Relaxed structures from a DFT study of Se on O's site in SrBi2Ta2O9 (Cmc21)

They can include metastable forms and reference structures, such as a clean host or a free molecule. Learned potentials proposed many of the starting structures, and made any amorphous part.

A periodic cell (Bi16O71SeSr8Ta16), relaxed in DD-RSH-CAM with forces of up to 0.13 eV/Å left:
112
Lattice="0 0 -11.1166 0 11.1055 -5.5583 12.5713 -2.7764 0" pbc="T T T"
O 1.681 8.344 -15.464
O 10.454 8.354 -15.483
O 6.305 8.459 -15.164
O 3.885 7.258 -14.168
O 12.557 3.951 -14.136
O 8.663 4.529 -14.069
Ta 10.48 4.175 -14.011
Sr 12.529 6.899 -14.029
Ta 2.051 6.951 -14.042
Bi 5.093 4.023 -13.432
Bi 7.561 6.741 -13.411
Bi 5.063 9.523 -13.404
O 1.683 2.744 -12.675
O 10.553 2.736 -12.714
O 2.01 5.507 -12.722
O 10.882 5.523 -12.666
O 1.66 8.283 -12.675
O 10.52 8.296 -12.715
O 6.32 2.639 -12.378
O 6.333 5.403 -12.32
O 6.267 8.14 -12.3
O 3.863 9.471 -11.473
O 8.69 1.03 -11.443
O 3.898 3.847 -11.392
O 8.655 6.604 -11.401
Sr 12.542 -1.406 -11.305
O 12.566 1.582 -11.277
Ta 2.084 4.165 -11.264
Ta 2.028 9.713 -11.268
Ta 10.511 1.377 -11.24
Sr 12.555 4.147 -11.234
Ta 10.492 6.931 -11.234
O 12.515 7.107 -11.238
Bi 5.192 1.541 -10.762
Bi 7.572 -1.25 -10.716
Bi 7.593 4.371 -10.63
Bi 5.083 7.091 -10.63
O 1.979 0.02 -9.939
O 10.836 0.005 -9.891
O 1.721 2.77 -9.877
O 10.49 2.796 -9.927
O 2.047 5.573 -9.933
O 10.814 5.56 -9.889
O 1.703 8.341 -9.907
O 10.474 8.366 -9.93
O 6.462 0.164 -9.689
O 6.294 2.989 -9.623
O 6.382 5.756 -9.569
O 6.206 8.532 -9.573
O 12.481 -1.643 -8.633
O 8.611 -1.032 -8.556
O 12.549 3.966 -8.564
O 8.646 4.527 -8.553
O 3.898 7.29 -8.564
Ta 10.419 -1.368 -8.455
Ta 1.788 1.382 -8.489
Sr 12.526 1.464 -8.484
Ta 10.483 4.189 -8.453
Sr 12.56 6.943 -8.473
Ta 2.069 6.96 -8.476
Se 4.25 1.362 -8.091
Bi 5.041 9.543 -7.885
Bi 7.577 1.192 -7.825
Bi 5.123 4.009 -7.836
Bi 7.593 6.806 -7.818
O 1.753 -0.063 -7.154
O 10.503 2.729 -7.168
O 2.001 5.514 -7.173
O 10.518 8.301 -7.16
O 10.894 -0.044 -7.126
O 1.567 2.746 -7.129
O 10.867 5.522 -7.107
O 1.671 8.306 -7.116
O 6.419 -0.22 -6.773
O 6.262 8.22 -6.798
O 6.448 2.786 -6.664
O 6.372 5.484 -6.713
O 8.682 0.991 -5.855
O 12.533 1.627 -5.751
O 3.873 3.837 -5.845
O 8.665 6.634 -5.843
O 12.536 7.16 -5.763
O 3.889 9.407 -5.817
Ta 10.518 1.385 -5.679
Ta 2.046 4.151 -5.707
Sr 12.562 4.157 -5.687
Ta 10.508 6.941 -5.672
Ta 2.066 9.708 -5.698
Sr 12.529 -1.433 -5.635
Bi 7.554 -1.217 -5.095
Bi 7.535 4.339 -5.117
Bi 5.07 7.11 -5.071
Bi 5.068 1.6 -5.038
O 2.03 0.024 -4.386
O 1.671 2.79 -4.352
O 10.46 2.799 -4.374
O 2.025 5.563 -4.386
O 10.87 0.021 -4.334
O 10.844 5.565 -4.338
O 6.365 0.165 -4.021
O 6.278 2.968 -3.97
O 6.299 5.679 -3.973
O 3.896 1.717 -3.064
O 12.56 -1.617 -3
O 8.668 -1.002 -2.984
Ta 10.497 -1.371 -2.899
Ta 2.06 1.4 -2.922
Sr 0.002 4.191 -2.908
Bi 7.62 1.193 -2.347
O 2.024 -0.032 -1.609
O 10.91 -0.026 -1.559
O 6.364 -0.144 -1.269

A periodic cell (Bi16O71SeSr8Ta16, charge +1, net moment 1 μB), relaxed in DD-RSH-CAM:
112
Lattice="0 0 -11.1166 0 11.1055 -5.5583 12.5713 -2.7764 0" pbc="T T T"
O 1.699 8.345 -15.466
O 10.466 8.361 -15.49
O 6.31 8.431 -15.14
O 12.56 3.968 -14.141
O 8.657 4.509 -14.075
O 3.898 7.243 -14.149
Ta 10.481 4.171 -14.012
Sr 12.522 6.881 -14.023
Ta 2.053 6.954 -14.046
Bi 5.08 4.068 -13.421
Bi 7.591 6.721 -13.381
Bi 5.076 9.472 -13.396
O 10.57 2.736 -12.716
O 1.997 5.511 -12.724
O 10.867 5.522 -12.668
O 1.667 8.289 -12.681
O 10.491 8.294 -12.722
O 6.283 2.619 -12.383
O 6.332 5.399 -12.32
O 6.303 8.148 -12.271
O 3.869 9.448 -11.451
O 8.685 1.04 -11.446
O 3.906 3.869 -11.417
O 8.654 6.604 -11.393
Sr 12.53 -1.4 -11.33
Ta 2.086 4.172 -11.27
O 0.004 4.344 -11.271
O 12.511 7.121 -11.278
Ta 2.034 9.707 -11.269
Ta 10.507 1.376 -11.242
Sr 12.552 4.142 -11.247
Ta 10.499 6.935 -11.234
Bi 5.273 1.531 -10.849
Bi 7.561 -1.272 -10.668
Bi 7.608 4.362 -10.583
Bi 5.069 7.082 -10.606
O 1.982 0.023 -9.929
O 10.83 -0.001 -9.892
O 1.734 2.764 -9.884
O 10.498 2.797 -9.93
O 2.063 5.575 -9.934
O 10.825 5.567 -9.89
O 1.684 8.338 -9.911
O 10.474 8.373 -9.93
O 6.424 0.153 -9.671
O 6.311 2.946 -9.614
O 6.21 8.511 -9.567
O 6.367 5.731 -9.54
O 12.462 -1.647 -8.602
O 8.583 -1.07 -8.584
O 12.555 3.965 -8.564
O 8.651 4.521 -8.563
O 3.896 7.314 -8.571
Ta 10.394 -1.373 -8.46
Ta 1.739 1.374 -8.513
Sr 12.519 1.464 -8.487
Ta 10.493 4.19 -8.455
Ta 2.058 6.962 -8.481
Sr 12.559 6.953 -8.477
Se 4.262 1.333 -8.081
Bi 5.003 9.534 -7.867
Bi 7.586 1.226 -7.798
Bi 5.153 4.075 -7.83
Bi 7.587 6.847 -7.812
O 10.513 2.735 -7.168
O 2.004 5.52 -7.175
O 10.532 8.31 -7.165
O 1.803 -0.045 -7.147
O 10.863 -0.043 -7.134
O 1.607 2.739 -7.138
O 10.865 5.525 -7.109
O 1.674 8.311 -7.118
O 6.428 -0.228 -6.772
O 6.258 8.242 -6.788
O 6.456 2.804 -6.708
O 6.368 5.51 -6.71
O 3.887 3.851 -5.867
O 8.675 1.031 -5.842
O 12.541 1.608 -5.768
O 8.662 6.664 -5.849
O 12.544 7.161 -5.763
O 3.889 9.432 -5.836
Ta 10.515 1.385 -5.682
Ta 2.057 4.155 -5.716
Sr 12.562 4.151 -5.685
Ta 10.508 6.942 -5.676
Ta 2.058 9.706 -5.705
Sr 12.53 -1.421 -5.644
Bi 7.517 -1.258 -5.125
Bi 7.538 4.329 -5.103
Bi 5.074 7.081 -5.058
Bi 5.063 1.58 -4.989
O 2.005 0.009 -4.382
O 1.687 2.791 -4.361
O 10.479 2.799 -4.376
O 2.03 5.564 -4.388
O 10.858 0.018 -4.339
O 10.832 5.569 -4.341
O 6.345 0.148 -4.02
O 6.274 2.943 -3.978
O 6.289 5.654 -3.976
O 3.904 1.665 -3.116
O 12.567 -1.6 -3
Ta 10.483 -1.363 -2.902
O 8.653 -0.984 -2.938
Ta 2.041 1.397 -2.93
Sr 0.005 4.196 -2.916
Bi 7.639 1.145 -2.362
O 2.021 -0.022 -1.605
O 10.908 -0.016 -1.567
O 1.707 2.747 -1.57
O 6.29 -0.063 -1.235

A periodic cell (Bi16O71SeSr8Ta16, charge +6), relaxed in r2SCAN with forces of up to 0.17 eV/Å left:
112
Lattice="0 0 -11.1166 0 11.1055 -5.5583 12.5713 -2.7764 0" pbc="T T T"
O 10.445 8.409 -15.521
O 1.739 8.377 -15.4
O 6.325 8.544 -15.186
O 8.631 4.576 -14.146
O 0.036 6.724 -14.058
O 4.006 7.339 -14.081
Ta 10.503 4.184 -13.988
Ta 2.087 6.95 -14.001
Sr 0.012 9.674 -14.003
Bi 5.076 4.173 -13.502
Bi 7.667 6.827 -13.514
Bi 4.97 9.301 -13.496
O 10.428 2.698 -12.754
O 2.151 5.469 -12.756
O 10.408 8.236 -12.752
O 1.687 2.705 -12.629
O 10.89 5.502 -12.625
O 1.751 8.304 -12.633
O 6.222 2.666 -12.271
O 6.392 5.478 -12.333
O 6.348 8.195 -12.316
O 8.641 0.989 -11.357
Bi 4.636 1.485 -11.378
O 3.915 3.687 -11.396
O 0.006 4.443 -11.357
O 4.01 9.327 -11.353
Sr 12.524 -1.417 -11.263
O 8.662 6.433 -11.295
Ta 2.164 9.734 -11.253
O 0.016 9.984 -11.319
Ta 10.498 1.377 -11.23
Ta 2.058 4.171 -11.236
Ta 10.564 6.946 -11.216
Sr 0.033 6.957 -11.214
Bi 7.588 -1.464 -11.037
Bi 7.729 4.501 -10.793
Bi 5.06 7.077 -10.741
O 2.143 0.096 -9.975
O 10.476 2.848 -9.956
O 2.165 5.62 -9.963
O 10.44 8.415 -9.968
O 1.558 2.833 -9.886
O 10.913 5.606 -9.851
O 1.776 8.405 -9.859
O 10.885 0.042 -9.847
O 6.289 5.54 -9.56
O 6.32 8.368 -9.553
O 5.929 0.815 -9.454
O 3.819 2.172 -8.934
O 8.604 -0.965 -8.559
O 8.655 4.586 -8.58
O 12.565 -1.668 -8.505
Ta 10.453 -1.396 -8.464
Ta 1.897 1.423 -8.497
Ta 10.513 4.185 -8.455
O 0.038 6.734 -8.537
Ta 2.087 6.987 -8.461
O 4.016 7.234 -8.483
Sr 12.557 1.448 -8.436
Sr 0.02 9.709 -8.42
Se 5.041 1.257 -8.028
Bi 7.655 6.682 -7.973
Bi 4.999 9.428 -8.008
Bi 8.092 1.066 -7.912
Bi 4.718 4.547 -7.914
O 5.988 2.642 -7.562
O 2.196 -0.034 -7.228
O 10.493 2.69 -7.198
O 2.134 5.472 -7.217
O 10.471 8.263 -7.183
O 10.863 -0.053 -7.096
O 1.727 2.731 -7.078
O 10.883 5.501 -7.068
O 1.733 8.284 -7.069
O 6.474 0.017 -6.944
O 6.258 5.505 -6.763
O 6.389 8.255 -6.773
O 4.003 3.931 -5.868
O 8.684 1.038 -5.812
O 8.625 6.553 -5.78
O 3.973 9.329 -5.789
Ta 2.126 4.175 -5.667
O 0.036 4.386 -5.742
Ta 10.517 6.913 -5.672
Ta 2.127 9.696 -5.658
O 0.003 9.941 -5.726
Sr 0.015 1.407 -5.641
Ta 10.574 1.399 -5.634
Sr 0.029 6.953 -5.65
Bi 5.029 7.144 -5.179
Bi 7.51 -1.189 -5.126
Bi 7.623 4.438 -5.069
Bi 4.923 1.547 -4.777
O 2.201 0.102 -4.431
O 10.516 2.859 -4.394
O 2.138 5.652 -4.41
O 10.878 0.037 -4.285
O 1.832 2.826 -4.295
O 10.876 5.594 -4.292
O 6.281 2.966 -3.96
O 6.222 0.059 -3.914
O 6.33 5.756 -3.947
O 0.031 1.137 -3.008
Ta 10.431 -1.369 -2.889
O 8.582 -1.004 -2.949
Ta 2.002 1.381 -2.877
Sr 0.014 4.185 -2.867
O 3.994 1.687 -2.808
Bi 7.609 1.239 -2.245
O 2.115 -0.088 -1.626
O 10.884 -0.052 -1.53
O 6.262 -0.123 -1.123
